Calculations on Tc2Pd4N [P3m1] with r²SCAN yield a formation energy of -0.01 eV per atom.
In experiments on SnSe2 (P-3m1), the formation enthalpy is -124.7 kJ/mol (298 K). With HSE06+D3, we obtain for 1T-SnSe2 [P-3m1] a formation energy of -0.45 eV per atom.
With GGA-PBEsol, we obtain for Pt2Ga2Sn [P-3m1] a formation energy of -0.48 eV per atom.
With r2SCAN+rVV10, we obtain for Rb3BP2 [P4_2/mnm] a formation energy of -0.42 eV per atom.
Calculations on LiSr2CoH6 [Fm-3m] (nonmagnetic calculation) with r2SCAN+rVV10 yield a formation energy of -0.49 eV per atom.
With r²SCAN, we obtain for ThCr2B6 [Immm] a formation energy of -0.56 eV per atom.
Calculations on SnGeF4 [P2/c] with optB86b-vdW yield a formation energy of -2.26 eV per atom.
Calculations on CoNiBe2 [P4/mmm] with r²SCAN yield a formation energy of -0.35 eV per atom.
Calculations on TlMgSiTe3 [P-31m] with r2SCAN+rVV10 yield a formation energy of -0.50 eV per atom.
With r²SCAN, we obtain for Y2RhH2 [I4/mmm] a formation energy of -0.78 eV per atom.
With r2SCAN+rVV10, we obtain for PrRh2IrB2 [Cmmm] a formation energy of -0.70 eV per atom.
With r2SCAN+rVV10, we obtain for Na5MgSnSb [Pmmn] a formation energy of -0.41 eV per atom.
Calculations on MgZrRhTl [F-43m] with r2SCAN+rVV10 yield a formation energy of -0.34 eV per atom.
Calculations on WO2F2 [Fmm2] with r2SCAN+rVV10 yield a formation energy of -2.65 eV per atom.
With r²SCAN, we obtain for Hf2Pd3AgIn2 [P-4m2] a formation energy of -0.57 eV per atom.
When NaMgH3 (Pnma) is measured, the formation enthalpy is -145 kJ/mol, or -0.301 eV per atom (from hydrogen's equilibrium pressures). Calculations on NaMgH3 [Pm-3m] with r²SCAN yield a formation energy of -0.28 eV per atom.
Calculations on SmHg2 [P6/mmm] with r²SCAN yield a formation energy of -0.54 eV per atom.
With r2SCAN+rVV10, we obtain for Li2SnGeS4 [Fmm2] a formation energy of -0.87 eV per atom.
When ThMo2O8 (phase not stated) is measured, the formation enthalpy is -2742.2 kJ/mol, or -2.5837 eV/atom (298.15 K, solution calorimetry). With r²SCAN, we obtain for ThMo2O8 (thorium molybdate) [I4/m] a formation energy of -2.69 eV per atom.
With r²SCAN, we obtain for orthorhombic prussic acid [Imm2] a formation energy of 0.32 eV per atom.
Calculations on Sr3WO4F4 [P-43m] with r²SCAN yield a formation energy of -3.53 eV per atom.
Calculations on Na8PdBi7Sb2 [Cmmm] with r2SCAN+rVV10 yield a formation energy of -0.36 eV per atom.
With r²SCAN, we obtain for PdGe2S2 [R-3] a formation energy of -0.32 eV per atom.
With r2SCAN+rVV10, we obtain for MgCdSn2P4 [I-4] a formation energy of -0.28 eV per atom.